r²SCAN run on B2 ScIr in Pm-3m, (111) surface, ending in Ir over Sc finished: work function φ = 4.42 eV
r²SCAN run on TbCo₂B₂(101) in I4/mmm, no. 139, outermost layer B, subsurface Co finished: work function φ = 4.84 eV
r²SCAN run on lacunar spinel GaTi₄S₈(111), outermost layer Ti, subsurface 3 S finished: work function φ = 3.09 eV
r²SCAN run on HfPdSb(001) in Pnma, no. 62, outermost layer Pd, subsurface Sb finished: E_surf = 1.05 J m-2
HSE06 run on α-CsCl(211), outermost layer half a plane of CsCl, subsurface CsCl, from the bulk band edges finished: ionisation energy = 6.59 eV; vs experimental value: CsCl (Pm-3m): ionisation energy = 7.71 eV (photoelectric threshold)
r²SCAN run on PdAuBi₂(101̄1) in P3̄m1, no. 164, outermost layer half a plane of Pd, subsurface Bi finished: work function φ = 4.41 eV
r²SCAN run on cubic GaP, N–O complex (N_P–O_P) finished: ΔE relative to the closest pair (lowest found, q = +1, d = 5.45 Å) = 0.21 eV
r2SCAN+U run on thortveitite-type Mn₂As₂O₇ finished: volume = 12.7 Å^3/atom; vs experimental value: volume = 12.57 Å³/atom (295 K, diffraction)
r²SCAN run on La₂RhCuZn₄(001) in Amm2, no. 38, outermost layer La, subsurface 2 Zn and Rh finished: work function φ = 2.46 eV
r²SCAN run on Y3ScO6 in R-3 finished: enthalpy of formation = -3.87 eV per atom
r2SCAN with HSE06 band edges run on Ba₅SrO₆ in C2/m, no. 12, O-site N, on the 4i (0.26, 0, 0.75) site finished: photoluminescence linewidth at 300 K for recombination of a valence-band hole with the defect in charge state -1 = 0.50 eV
r2SCAN+U run on Sc₇V₉O₂₄(101̄) in P1, no. 1, outermost layer Sc, subsurface Sc₂O₅, from the bulk band edges finished: ionisation energy = 3.59 eV
HSE06 run on beta-SiC, C-site N (remark: further charges may be stable) finished: (0/+) defect level below the bottom of the conduction band = 0.04 eV; vs experimental value: SiC (3C, F-43m): defect level below the conduction band = 0.0565 eV (for N, donor)
r²SCAN run on NiCu₂Zn₅(001) in I4/mmm, no. 139, outermost layer NiZn, subsurface 2 Zn and, on the other side, outermost layer 2 Zn, subsurface 2 Cu finished: average surface energy = 1.47 J m-2, average of the principal surface stresses (mean of both faces, tension positive) = 1.8 N/m
r2SCAN+rVV10 run on SiAsSe₃(0001) in R3̄, no. 148, outermost layer 3 Se, subsurface Si finished: E_surf = 0.12 J m-2
r²SCAN run on Ti₃Ni₄(145̄0) in R3̄, no. 148, outermost layer TiNi, subsurface TiNi₂ finished: E_surf = 2.00 J m-2